The Cd<sub>In</sub> defect in In<sub>2</sub>GaAl<sub>4</sub>P<sub>7</sub> (Imm2, orthorhombic) (1 of 4 replaced) was studied in r²SCAN, where its unit-cell edge length a equals 3.890 angstrom, its b lattice parameter equals 27.73 angstrom, its lattice parameter c equals 5.662 angstrom, its ⟨d<sub>NN</sub>⟩ (dopant site, 4-fold coordination) equals 2.543 angstrom and its volumetric strain based on volume per atom equals -0.234 %.
Ba<sub>4</sub>Ru<sub>3</sub>O<sub>10</sub> (Cmce, orthorhombic) was studied in r²SCAN, where its unit-cell edge length a equals 5.803 angstrom, its b lattice parameter equals 13.24 angstrom and its lattice parameter c equals 13.08 angstrom. In the lab, it shows a = 5.782, b = 13.279, c = 13.088 Å (300 K, neutron powder diffraction, on the paper's own axes).
Within r²SCAN, Sc<sub>5</sub>AuCu<sub>4</sub> (P4/mmm, tetragonal) is found to have a unit-cell edge length a of 3.258 angstrom, a lattice parameter c of 16.44 angstrom, a crystal density of 6.431 g cm⁻³, an average distance from each atom to its closest neighbor of 2.820 angstrom and a minimum atomic pair distance r<sub>min</sub> of 2.809 angstrom.
Within r²SCAN, the S<sub>Te</sub> defect (next to 4 Hg) in Hg<sub>3</sub>ZnSe<sub>2</sub>Te<sub>2</sub> (Pm, monoclinic) (1 of 8 replaced) is found to have a unit-cell edge length a of 7.617 angstrom, a b lattice parameter of 4.366 angstrom, a lattice parameter c of 7.667 angstrom, a ⟨d<sub>NN</sub>⟩ (dopant site, 4-fold coordination) of 2.565 angstrom and a volumetric strain based on volume per atom of -2.144 %.
EuPtSi (P2<sub>1</sub>3, cubic) was studied in GGA-PBEsol, where its unit-cell edge length a equals 6.352 angstrom.
Sn substituting for P (site 2 of 2) in In3PSb2 (P3m1) (1 in 6) was studied in r²SCAN, where its unit-cell edge length a equals 4.512 angstrom, its lattice parameter c equals 22.07 angstrom, its ⟨d<sub>NN</sub>⟩ (dopant site, 4-fold coordination) equals 2.819 angstrom and its volumetric strain based on volume per atom equals 1.368 %.
Within r²SCAN+rVV10, Bi substituting for Te (next to 3 Mn and 1 Pd) in MnPdTe2 (R3m) (1 in 14) is found to have a unit-cell edge length a of 4.112 angstrom, a lattice parameter c of 20.96 angstrom, a ⟨d<sub>NN</sub>⟩ (dopant site, 4-fold coordination) of 2.784 angstrom and a volumetric strain based on volume per atom of -0.172 %.
The Se<sub>S</sub> defect (5-fold site) in Y<sub>3</sub>In<sub>3</sub>TiS<sub>8</sub> (R-3m, rhombohedral) (1 of 16 replaced) was studied in r²SCAN, where its unit-cell edge length a equals 7.765 angstrom, its lattice parameter c equals 22.26 angstrom, its ⟨d<sub>NN</sub>⟩ (dopant site, 5-fold coordination) equals 2.924 angstrom and its volumetric strain based on volume per atom equals 0.589 %.
Within r²SCAN, CdSnPSb (I2<sub>1</sub>2<sub>1</sub>2<sub>1</sub>, orthorhombic) is found to have a unit-cell edge length a of 6.172 angstrom, a b lattice parameter of 6.298 angstrom and a lattice parameter c of 12.32 angstrom.
The Al<sub>In</sub> defect (site 1 of 4) in In<sub>4</sub>GaP<sub>2</sub>Sb<sub>3</sub> (P1, triclinic) (1 of 16 replaced) was studied in r²SCAN, where its unit-cell edge length a equals 4.365 angstrom, its b lattice parameter equals 6.164 angstrom, its lattice parameter c equals 11.59 angstrom, its ⟨d<sub>NN</sub>⟩ (dopant site, 4-fold coordination) equals 2.501 angstrom and its volumetric strain based on volume per atom equals -1.148 %.
Within GGA-PBEsol, Fe<sub>3</sub>Co<sub>2</sub>Pt<sub>7</sub>Ni<sub>2</sub> (P4/mmm, tetragonal) is found to have a unit-cell edge length a of 2.676 angstrom and a lattice parameter c of 25.62 angstrom.
Lu6WO12 (R-3) was studied in r²SCAN, where its unit-cell edge length a equals 9.630 angstrom and its lattice parameter c equals 9.141 angstrom. When it is measured, a = 9.618, c = 9.145 Å (powder).